Simulation summary

Calculations on V2W (I4/mmm) (on the lattice of Nb2W) with HSE06 yield a density of states within about 0.2 eV of the Fermi level of 1.167 states/eV per atom and a mean Fermi velocity of 3.804 10⁵ m/s.
With LDA, we obtain for tetragonal Na2LiTaS4 (sodium lithium tantalum sulfide) (P-42m) (+1% uniaxial strain parallel to [100]) a theoretical band gap of 3.04 eV.
Calculations on orthorhombic La-Ce-Ir-Ga compound LaCeIr2Ga6 (Amm2) (+1% equibiaxial strain in (001)) with r2SCAN (remark: without LO-TO splitting) yield a highest zone-center phonon of 252 cm⁻¹.
Calculations on IrCuGa4 (I422) with PET-OMat-S (machine-learned potential) (remark: without LO-TO splitting) yield a highest zone-center phonon of 252 cm⁻¹.
Calculations on 2H-barium nickelate (-3% uniaxial strain parallel to [0001]) with r2SCAN yield a volume of 12.9 Å³ per atom. Measurements on unstrained BaNiO3 (P63/mmc) find a volume of 13.20 Å³/atom (diffraction).
With HSE06, we obtain for monoclinic InGa3NSb3 (Cm) a volume of 23.0 Å³ per atom.
Calculations on rhombohedral BaCoF6 (barium cobalt fluoride) (R-3m) with r²SCAN+rVV10 yield a largest spin moment on one atom of 3.474 μB.
With r2SCAN, we obtain for triclinic GaPO2Se2 (P1) a volume of 21.3 Å³ per atom.
Calculations on tetragonal TaSbO5 (P4/nmm) with vdW-DF2 (remark: doubtful: it includes the strain energy of another functional's geometry) yield a formation energy of -2.03 eV per atom.
Calculations on tetragonal Sr3PbSe4 (strontium lead selenide) (P4/mmm) with SevenNet-0 (machine-learned potential) yield a formation energy of -1.70 eV per atom.
Calculations on trigonal Mg2SrO3 (magnesium strontium oxide) (P-3m1) with PBEsol yield an electron effective mass of 0.70 electron masses.
Calculations on tetragonal Bi2O2ClI (P4mm) with PBEsol yield a lowest optical phonon at the zone centre (negative if imaginary) of 57.40 cm⁻¹, a mean electronic relative permittivity of 7.053, a mean lattice thermal conductivity at 300 K of 2.425 W/(m K), a lattice thermal conductivity across the c axis at 300 K of 3.465 W/(m K), a lattice thermal conductivity along the c axis at 300 K of 0.345 W/(m K) and a mean lattice thermal conductivity at 300 K with a single isotope of each element of 2.429 W/(m K).
Calculations on La4Ti3O12 (R-3) (+2.4% biaxial strain in the (11-20) plane) with PET-OMat-S (machine-learned potential) yield a volume of 13.0 Å³ per atom. In experiments on unstrained La4Ti3O12 (R-3), the volume is 12.33 Å³/atom (diffraction).
Calculations on trigonal Na6O2S (P-31m) with HSEsol yield a theoretical band gap of 2.20 eV.
Calculations on tetragonal W-Ir-In compound WIr2In (P4/mmm) with PBEsol yield a theoretical band gap of 0.00 eV.
With HSE06, we obtain for triclinic KLaIn2I5Cl (P1) (remark: without LO-TO splitting) a highest zone-center phonon of 219 cm⁻¹.
With HSE06, we obtain for tetragonal La-Ga-Zn compound LaGa6Zn (P4/mmm) a volume of 19.7 Å³ per atom.
With r²SCAN+rVV10, we obtain for CoGe2I6 (C2/m) a mean distance from the Ge site to its 6 nearest neighbours of 2.982 Å.
Calculations on triclinic As4O7 (P-1) with HSE06+D3(BJ) yield a theoretical smallest direct gap of 3.966 eV.
Calculations on hexagonal CaYS2 (calcium yttrium sulfide) (P63/mmc) with PET-OMAD-S (machine-learned potential) yield an elastic constant C44 of 48.30 GPa, a Poisson's ratio (Hill average) of 0.284, a longitudinal speed of sound in a polycrystal of 5.740 km/s, a transverse speed of sound in a polycrystal of 3.153 km/s and an elastic Debye temperature of 378.2 K.
With PBE0-1/3, we obtain for orthorhombic ZrGe2C3 (Imm2) a theoretical band gap of 2.77 eV.
Calculations on monoclinic In3Al2AsN2P2 (Cm) with PBEsol yield a formation energy of -0.26 eV per atom.
Calculations on ZrTiGe2O8 (Immm) (at 10 GPa) with PBEsol (remark: without LO-TO splitting) yield a highest zone-center phonon of 858 cm⁻¹.
Calculations on 1T-niobium ditelluride with r2SCAN yield a density of states within about 0.2 eV of the Fermi level of 0.626 states/eV per atom and a mean Fermi velocity of 4.569 10⁵ m/s.